Calculations on alpha′-InAg3 (+1.6% biaxial strain in the (111) plane) with PBE+D3(BJ) yield an average volume per atom of 18.3 Å^3/atom. When unstrained InAg3 (Pm-3m) is measured, the volume is 17.79 Å³/atom (diffraction). Calculations on alpha-quartz germanium dioxide (No. 154) with rigid-ion Morse (force field) yield an average volume per atom of 16.6 Å^3/atom. In experiments on it, the volume is 13.53 Å³/atom (diffraction). Calculations on GaIn3P2As2 (No. 8) with GGA-PBEsol yield an average volume per atom of 25.3 Å^3/atom. With rev-vdW-DF2, we obtain for Re2SSe2Te (No. 156) an average volume per atom of 20.6 Å^3/atom. With GGA-PBE, we obtain for GeAl2 (No. 164) an average volume per atom of 17.4 Å^3/atom. With SevenNet-l3i5 (machine-learned potential), we obtain for AlIn5N6 (No. 8) (at 2.5 GPa) an average volume per atom of 14.8 Å^3/atom. With vdW-DF-cx, we obtain for BSnN2Cl (No. 119) an average volume per atom of 13.8 Å^3/atom. With r2SCAN+rVV10, we obtain for WO (Pm-3m) an average volume per atom of 11.5 Å^3/atom.